Computed values

- rhombohedral ZnGeTe$_2$ [R$\bar{3}$m, No. 166]: DFT-LDA average volume per atom 23.7 Å3/atom
- cubic SiC$_7$ [P$\bar{4}$3m, No. 215], -1% biaxial strain in the (001) plane: DFT (PBE) (remark: without LO-TO splitting) top zone-centre optical mode 1227 1/cm
- ZrSiO4 [F-43m]: SCAN average volume per atom 23.2 Å3/atom; vs measured: ZrSiO4 (I41/amd): volume = 10.99 Å³/atom (diffraction)
- orthorhombic MgSiP$_2$ [Pna2$_1$, No. 33]: DFT (PBE) calculated lowest direct bandgap 1.899 eV; vs measured: MgSiP2 (chalcopyrite, I-42d): band gap = 2.03 eV (298 K, pseudodirect, E perpendicular to c, photoconductivity)
- Co3Ni3Sn4S4 [Cm]: PET-OMat-S (machine-learned potential) (remark: without LO-TO splitting) top zone-centre optical mode 404 1/cm
- tetragonal NaLaRu$_2$O$_6$ [I$\bar{4}$2m, No. 121]: SevenNet-0 (machine-learned potential) average volume per atom 12.0 Å3/atom
- tetragonal Sc$_3$InAl$_2$N$_6$ [P4mm, No. 99], +1.6% biaxial strain in the (001) plane, other dimensions held: DFT (PBEsol) calculated band gap 0.42 eV
- orthorhombic NbTi$_3$Ge$_4$ [Pmmm, No. 47], +1.5% shear strain between [100] and [001]: DFT (PBEsol) density of states N(E) averaged over approximately E$_F$ ± 0.2 eV 0.584 states/eV per atom, elastic strain energy 1.799 meV/atom, shear stress σ$_s$ 2.422 GPa
- orthorhombic NaKH$_2$S$_2$ [Pccm, No. 49]: RPBE+U calculated lowest direct bandgap 3.250 eV
- cubic VTiSi [F$\bar{4}$3m, No. 216]: DFT (PBEsol) calculated band gap 0.00 eV
- BAs, atomically thin sheet: DFT (PBE) CBM depth below vacuum 4.10 eV
- chalcopyrite AgGaS$_2$ [I$\bar{4}$2d, No. 122], at 2 GPa: DFT (PBEsol) calculated lowest direct bandgap 1.013 eV; vs measured: AgGaS2 (I-42d) at ambient pressure: band gap = 2.7 eV (77 K, photoluminescence excitation)